First-principles data

NbW2 (Fmmm), +0.8% biaxial strain parallel to (001) | MACE-MPA-0 (machine-learned potential) | volume per atom: 16.8 Å3/atom
ordered ZnSe0.5Te0.5 (P2) | r²SCAN | harmonic average of the effective mass of holes over crystal directions: 0.228 m_e
MgNi4O5 (P4/mmm) | r²SCAN | maximum local spin moment: 1.680 Bohr magnetons
TaN (tantalum nitride) (P6_3/mmc), -4.5% biaxial strain parallel to (0001) | AM05 | calculated energy band gap: 0.00 eV; vs expt.: unstrained TaN (ε, hexagonal B35): band gap = 0 eV (a metal, no gap)
ordered Mg0.2Zn0.8S (R3m), +3% biaxial strain parallel to (0001) | GGA-PBEsol | harmonic average of the effective mass of holes over crystal directions: 0.463 m_e | total energy per atom referenced to zero strain: 14.62 meV atom⁻¹ | mean in-plane normal stress in the tension-positive convention: 3.930 GPa
SiO2 (P6322), at 4 GPa | HSE06@PBE | calculated energy band gap: 7.40 eV; vs expt.: SiO2 (phase not stated) at ambient pressure: band gap = 9.0 eV (indirect)
In2B2P3As (Pm) | PET-OMat-S (machine-learned potential) | lowest q = 0 optical phonon frequency ν_opt (minus sign if imaginary): 20.34 cm-1
WSiC2 (P3m1) | r²SCAN | volume per atom: 11.5 Å3/atom
TlLi3H8N4 (I-4) | r²SCAN | calculated smallest direct gap: 2.016 eV
B5AlN5P (P3m1) | GGA-PBEsol | calculated energy band gap: 0.00 eV
Cr2CoGa (Fm-3m) | GGA-PBE | calculated density: 7.559 g/cm3 | average nearest-neighbor distance ⟨d_NN⟩: 2.551 angstrom | a: 5.891 angstrom | average of the 8 shortest interatomic distances from the Cr site: 2.551 angstrom
KF (Fm-3m) | HSE06@PBE | calculated energy band gap: 8.42 eV; vs expt.: band gap = 10.7 eV (rocksalt)
Rb2WTlF6 (Fm-3m) | LAK | calculated energy band gap: 0.00 eV
rocksalt lithium bromide, P = 1.5 GPa | r²SCAN | volume per atom: 19.4 Å3/atom; vs expt.: LiBr (Fm-3m) at ambient pressure: volume = 20.81 Å³/atom (diffraction)
Sc2InGaAl2N6 (C2), P = 16 GPa | vdW-DF | calculated smallest direct gap: 2.226 eV
Co4NiSi10 (I4/m) | GGA-PBE | DOS near E_F (about ±0.4 eV): 0.293 states/eV per atom